Q: What does GGA-PBE give for Ga<sub>4</sub>AsPSb<sub>2</sub> (space group P-4m2)?
A: The a-axis length is 4.189 Å, the unit cell dimension c is 23.70 Å, the calculated density is 5.016 g/cc, the mean NN distance is 2.531 Å, the smallest first-neighbour distance of phosphorus is 2.465 Å and the maximum first-shell P–neighbour separation r<sub>max</sub> is 2.465 Å.

Task: estimate the GGA-PBEsol result for Zn<sub>2</sub>SnGeO<sub>6</sub> (space group R3).
Answer: a-axis length 5.154 Å, unit cell dimension c 13.57 Å, calculated density 6.670 g/cc, mean NN distance 1.945 Å, smallest first-neighbour distance of tin 2.034 Å and maximum first-shell Sn–neighbour separation r<sub>max</sub> 2.116 Å

Task: estimate the r²SCAN result for Ba2YCu3O8 (space group P4/mmm) (+2% biaxial strain in the (001) plane).
Answer: a-axis length 3.964 Å, unit cell dimension c 11.28 Å, calculated density 6.394 g/cc, mean NN distance 2.122 Å, smallest first-neighbour distance of barium 2.756 Å and maximum first-shell Ba–neighbour separation r<sub>max</sub> 2.803 Å

Task: estimate the GGA-PBEsol result for Mg<sub>2</sub>GeSiN<sub>4</sub> (space group Pc) (external pressure of 10 GPa).
Answer: a-axis length 4.983 Å, unit cell dimension b 5.285 Å, unit cell dimension c 8.141 Å, calculated density 4.014 g/cc, mean NN distance 1.816 Å and smallest first-neighbour distance of magnesium 2.015 Å

Q: What does GGA-PBE give for L10 PtZn (+1% (001) biaxial strain)?
A: The a-axis length is 2.906 Å, the unit cell dimension c is 3.478 Å, the calculated density is 14.73 g/cc, the mean NN distance is 2.692 Å, the smallest first-neighbour distance of platinum is 2.692 Å and the maximum first-shell Pt–neighbour separation r<sub>max</sub> is 2.906 Å.
Experiment gives unstrained PtZn (P4/mmm) a = 2.864, c = 3.51 Å (diffraction).

Task: estimate the PBE+D3(BJ) result for ordered WS<sub>1.5</sub>Te<sub>0.5</sub> (space group Imm2) (+0.5% strain applied along the [100] axis).
Answer: a-axis length 3.251 Å, unit cell dimension b 25.81 Å, unit cell dimension c 5.554 Å, calculated density 8.431 g/cc, mean NN distance 2.457 Å and smallest first-neighbour distance of tellurium 2.704 Å

Q: What does GGA-PBEsol give for Ni<sub>3</sub>Sn<sub>4</sub> (space group C2/m) (-0.5% (001) biaxial strain)?
A: The a-axis length is 12.06 Å, the unit cell dimension b is 4.014 Å, the unit cell dimension c is 5.209 Å, the calculated density is 8.888 g/cc, the mean NN distance is 2.565 Å and the smallest first-neighbour distance of nickel is 2.510 Å.
In the lab, Ni3Sn4 (C2/m) shows a = 12.214, b = 4.06, c = 5.219 Å (diffraction, on the paper's own axes). In the lab, unstrained Ni3Sn4 (C2/m) shows a density of 8.65 g/cm³ (298 K).

Task: estimate the GGA-PBEsol result for PtSTe (space group Cm).
Answer: a-axis length 10.41 Å, unit cell dimension b 7.583 Å, unit cell dimension c 8.343 Å, calculated density 9.091 g/cc, mean NN distance 2.488 Å and β (conventional cell) 128.1 deg

Q: What does GGA-PBEsol give for In3AlSb4 (space group Pmm2) (+1.5% biaxial strain in the (100) plane)?
A: The a-axis length is 4.491 Å, the unit cell dimension b is 9.205 Å, the unit cell dimension c is 6.481 Å, the calculated density is 5.321 g/cc, the mean NN distance is 2.755 Å and the smallest first-neighbour distance of indium is 2.811 Å.

Task: estimate the GGA-PBEsol result for RbC<sub>8</sub> (space group P6/mmm) (+1% (0001) biaxial strain).
Answer: a-axis length 5.008 Å, unit cell dimension c 5.515 Å, calculated density 2.517 g/cc, mean NN distance 1.630 Å, smallest first-neighbour distance of rubidium 3.114 Å and maximum first-shell Rb–neighbour separation r<sub>max</sub> 3.114 Å

Q: What does GGA-PBEsol give for HgGaSn<sub>2</sub>O<sub>6</sub> (space group R3) (+3% (0001) biaxial strain)?
A: The a-axis length is 5.683 Å, the unit cell dimension c is 13.69 Å, the calculated density is 7.855 g/cc, the mean NN distance is 2.106 Å, the smallest first-neighbour distance of oxygen is 2.015 Å and the maximum first-shell O–neighbour separation r<sub>max</sub> is 2.285 Å.

Task: estimate the GGA-PBEsol result for Mn2AuAl (space group Pmmm) (-0.75% biaxial strain in the (001) plane).
Answer: a-axis length 2.781 Å, unit cell dimension b 3.676 Å, unit cell dimension c 5.453 Å, calculated density 9.946 g/cc, mean NN distance 2.634 Å and smallest first-neighbour distance of gold 2.713 Å